Computed values

formula  symmetry  experimental value  theory  result
Cs3Bi2I6Cl3  P-3m1  -  HSE06 hybrid DFT  volume 44.3 Å³ per atom
B20 MnSi  P2_13  volume = 11.84 Å³/atom (diffraction)  MACE-MPA-0 (a learned potential that was trained on PBE), at its own relaxed structure and not DFT's  volume 11.8 Å³ per atom
TlSe-type InTlSe2  -  -  PBE, Reuss's bound, as under hydrostatic pressure  bulk modulus 22 GPa
zinc-blende ZnS  F-43m  C44 = 44.6 GPa (cubic)  B3LYP  elastic constant C33 97.6 GPa; elastic constant C44 47.8 GPa; elastic constant C66 47.8 GPa
Co2SiO4  Pnma  ordered moment = 3.87 μB (single crystal, for Co, Co1 site (4a), neutron diffraction)  BLYP  spin moment of Co 2.46 μB
MgS  F-43m  -  DFT (PBE)  calculated band gap 3.36 eV
3C-Ag  -  shear modulus = 30.3 GPa (293 K, isotropic aggregate), Young's modulus = 82.7 GPa (fcc), Poisson's ratio = 0.37 (fcc, annealed), C11 = 122 GPa (cubic, 298 K), C12 = 89.7 GPa (fcc, single crystal, 298 K)  r2SCANh  isotropic shear modulus 28.1 GPa; isotropic Young's modulus 77.1 GPa; isotropic Poisson's ratio 0.371; elastic constant C11 119 GPa; elastic constant C12 90.5 GPa; elastic constant C13 90.5 GPa
EuWO4  I41/a  a = 5.411, c = 11.936 Å (scheelite type)  B3LYP  lattice constant a 5.495 Å; lattice constant c 12.127 Å